Within r²SCAN, a thin (001)-oriented layer of Ca$_{3}$In$_{2}$Mg$_{2}$ (≈10-Å-thick layer with the outermost Ca substituted by Li, indices in the ordered crystal's lattice basis) is found to have a work function of 3.4 eV. CoPt$_{7}$ [No. 225] was studied in PET-OMat-S (machine-learned potential), where its ΔE$_{f}$ equals 0.0 eV/atom. Pd$_{2}$Pt$_{2}$Sc$_{2}$Zn$_{3}$ [No. 8] was studied in SCAN+rVV10 (remark: doubtful: it includes the strain energy of another functional's geometry), where its ΔE$_{f}$ equals -0.9 eV/atom. Within HSE06, a (11-20) slab of Ag$_{3}$Pt [No. 166] (slab thickness = 5.6 Å) is found to have a DOS within ~0.2 eV of E$_{F}$ of 0.289 states/eV per atom. Within HSE06, the point defect V$_{Sr}^{0}$ in CuPd$_{4}$Si$_{3}$Sr$_{2}$ [No. 115] (supercell size: 30 atoms, reference: pure elements) (remark: doubtful: it includes the strain energy of another functional's geometry) is found to have a formation energy E$_{f}$ of 3.3 eV. Within PBEsol+DMFT, rhombohedral Al$_{8}$Mn$_{5}$ is found to have a maximum long-time d-shell magnetic moment in the paramagnetic phase of 2.327 Bohr magnetons and a largest instantaneous d-electron local moment of 2.858 Bohr magnetons. Within PBEsol, the point defect V$_{Ni}^{0}$ (11-fold site) in GeNi$_{5}$Si [No. 123] (supercell size: 28 atoms, reference: pure elements) is found to have a formation energy E$_{f}$ of 1.4 eV. Within r²SCAN, Ag$_{5}$Al$_{4}$Cu [No. 6] is found to have an a-axis lattice constant of 2.862 Å, a lattice parameter b of 4.524 Å and a c of 12.32 Å. The point defect V$_{Zn}^{0}$ (site 2 of 4) in ordered Cd$_{0.5}$Zn$_{0.5}$S$_{0.5}$Se$_{0.5}$ [No. 160] (supercell size: 48 atoms, reference: pure elements) was studied in PBEsol (remark: doubtful), where its formation energy E$_{f}$ equals 3.7 eV. A (11-20) slab of BeMgSe$_{2}$ [No. 156] (slab thickness = 5.8 Å) was studied in PBEsol, where its calculated lowest direct band-gap energy E$_{dir}$ equals 2.765 eV. Within r²SCAN, the point defect Sn$_{Au}^{0}$ (next to 1 Ag, 6 In and 1 Sn) in AgAu$_{5}$In$_{6}$Sn$_{3}$ [No. 1] (30 atoms/cell) is found to have an average outward displacement of the defect's nearest neighbors of 0.141 Å and a maximum change in position of a host atom of 0.234 Å. Rh$_{3}$W [No. 59] was studied in PBEsol, where its DOS within ~0.2 eV of E$_{F}$ equals 0.820 states/eV per atom. A sheet of WMo3ReS10 [Cm] (1 layer) was studied in rVV10, where its DOS within ~0.2 eV of E$_{F}$ equals 0.398 states/eV per atom. Within SG4, YbAu2 [I4/mmm] is found to have a DOS within ~0.2 eV of E$_{F}$ of 0.343 states/eV per atom and an average Fermi velocity of 7.077 10⁵ m/s. A (100) slab of EuIr$_{2}$Si$_{2}$ [No. 139] (slab thickness = 6.1 Å) was studied in HSE06, where its calculated bandgap equals 0.0 eV. Experimentally, bulk EuIr2Si2 (I4/mmm) has a band gap of 0 eV (a metal, no gap). AgAsLiMnTe$_{4}$ [No. 82] was studied in PET-OMat-S (machine-learned potential), where its ΔE$_{f}$ equals -0.2 eV/atom.